Computed values

scandium(III) selenide (Sc2Se3), 2D slab / HSE06+D3 / unit-cell edge length a: 3.860 Å / mean distance to the closest neighbouring atom: 2.648 Å / thickness excluding van der Waals radii: 6.228 Å
Fe6Sc2N (P4/mmm) / MACE-MPA-0 (machine-learned potential) / heat of formation: -0.1 eV atom⁻¹
Ga1 Sn2 Zr1 (No. 139) / PET-OMAD-S (machine-learned potential) / heat of formation: -0.4 eV atom⁻¹
NbCrN (P4/nmm) / PET-OMat-S (machine-learned potential) / V/N: 11 Å^3/atom [measured: volume 11.36 Å³/atom (diffraction)]
Be1 Cu2 S2 Se2 Si1 (No. 38), 1 + 1 superlattice / r2SCAN meta-GGA / crystal density: 4.411 g/cc / mean distance to the closest neighbouring atom: 2.207 Å / unit-cell edge length a: 3.697 Å / cell parameter along the b axis: 7.255 Å / c-axis lattice parameter: 10.84 Å
Co2 Ni1 (No. 62) / SevenNet-0 (machine-learned potential) / Debye temperature from elastic constants: 404.1 K
CsRbBr2Cl4 (R-3m), 2 + 2 superlattice / DFT (PBEsol) / hole effective mass (harmonic mean over directions): 1.913 m0
Fe1 Ni4 Pd1 (No. 164), 1 + 1 superlattice / EAM (force field) / bulk elastic modulus: 152 GPa
MnPtSe2S2 (Cm), 1 + 1 superlattice / HSE06 hybrid DFT / magnetic moment per atom: 0.5 μB/atom
ordered Ba0.5Sr0.5Se0.25S0.25Te0.5 (No. 6), 2 + 2 superlattice / r2SCAN meta-GGA / hole effective mass (harmonic mean over directions): 0.504 m0
Cu1 V5 (No. 123) / r2SCAN meta-GGA / V/N: 13 Å^3/atom
Au2 In2 Sb1 (No. 164) / PET-MAD-S 1.6 (machine-learned potential) / G_VRH: 10.99 GPa / Hill-averaged Young's modulus: 31.26 GPa / C11: 82.41 GPa / C12: 64.05 GPa / C13: 58.12 GPa / C33: 81.76 GPa
As1 Ir1 La1 Ru1 Si1 (No. 99), 1 + 1 superlattice / WC / heat of formation: -0.9 eV atom⁻¹
C3 Cd1 Mg1 (No. 10), 1 + 1 superlattice / DFT (PBEsol) (remark: doubtful: the gap is so narrow that the bands may be crossed or inverted) / theoretical electronic band gap: 0.0 eV
Zn2Cd2SSeTe2 (P-4), 2 + 2 superlattice / PET-MAD-S 1.6+D3(BJ) (machine-learned potential) / V/N: 27 Å^3/atom
zirconium germanate (ZrGeO4) (No. 141) / DFT (PBEsol) / heat of formation: -2.7 eV atom⁻¹
As4 Ba2 Cr1 Ni2 W1 (No. 21), 2 + 2 superlattice / r2SCAN meta-GGA (remark: doubtful: it includes the strain energy of another functional's geometry) / heat of formation: -0.7 eV atom⁻¹
Al2 Co2 Pt2 Ta1 Ti1 (No. 25), 1 + 1 superlattice / DFT (PBEsol) / V/N: 14 Å^3/atom
Co1 Mo1 Ti2 (No. 123) / MVS / theoretical electronic band gap: 0.0 eV
Nb2Mo2C3 (R3m), 4 + 4 superlattice / r2SCAN+SOC / N(E) within ~0.4 eV of E_F: 0.395 states/eV per atom
Fe1 Mn3 Nb2 Ta2 (No. 25), 2 + 2 superlattice / PET-OMat-S (machine-learned potential) / bulk elastic modulus: 207 GPa
Cu3 Mn1 Pd4 (No. 123) / mBEEF / magnetic moment per atom: 0.6 μB/atom
Cu1 Mg1 P2 Y1 (No. 156) / DFT (PBEsol) / V/N: 18 Å^3/atom
ordered Hf0.5Ti0.5CoB3 (No. 12), 2 + 2 superlattice / r2SCAN+rVV10 / heat of formation: -0.7 eV atom⁻¹